Calculated properties

With SevenNet-0 (machine-learned potential), we obtain for a (100) slab of UBiTe (space group P4/nmm, tetragonal) (slab thickness = 4.3 Å) a surface energy of 0.2 J/m².

With r2SCAN+D3(BJ), we obtain for a neutral Sn vacancy (site 1 of 2) in Zr2Sn3S10 (space group P-3m1) (45-atom cell) an average outward displacement of the defect's nearest neighbors of -0.229 Å and a displacement d_max of the most displaced host atom of 1.907 Å.

Experiment gives SnSe (orthorhombic (GeS-type, Pnma)) an ionisation energy of 4.92 eV ((100) face, XPS secondary cut-off). With hybrid DFT (HSE06), we obtain for a 2D sheet of SnSe (space group P2₁/m, monoclinic) (2L) (remark: doubtful: the cells may differ in a second way, such as a distortion that only some of them made, so their differences needn't come from the stated change) an ionization potential of 4.7 eV.

With DFT (r2SCAN), we obtain for a neutral Hf vacancy defect (Vac_Hf) (next to 12 Co, 3 Cr and 1 Hf) in Hf₃CrCo₈ (space group R3m, rhombohedral) (36-atom simulation cell) a mean density of states in a window of roughly ±0.4 eV centred on E_F of 0.887 states/eV per atom, a degree of spin polarisation around E_F of -41.14 %, a total magnetization of the cell of 41.61 μB and a highest spin moment of any atom of 3.327 μB.

Calculations on a neutral Sr vacancy defect (Vac_Sr) (10-fold site) in Sr₄Au₂N (space group I4/mmm, tetragonal) (35-atom simulation cell) with rev-vdW-DF2 yield a mean density of states in a window of roughly ±0.4 eV centred on E_F of 0.500 states/eV per atom.

Calculations on Hf2ZrVSe8 (space group P2/m) with r2SCAN+D3(BJ) yield a lattice parameter a of 6.394 Å, a b lattice parameter of 3.689 Å and a unit-cell parameter c of 12.22 Å.

Calculations on As replacing Si (As_Si) in Cu₂HgSiS₄ (space group Pmn2₁, orthorhombic) (1 of 4 replaced) with r2SCAN+rVV10 (remark: doubtful: a missing or small moment may come from starting with too little spin, or none) yield a theoretical widest band gap in the vicinity of the Fermi level of 0.470 eV and a theoretical occupied-unoccupied gap of 0.000 eV.

With rev-vdW-DF2, we obtain for TiAu₂Sn (space group P4/mmm, tetragonal) a mean density of states in a window of roughly ±0.4 eV centred on E_F of 0.711 states/eV per atom.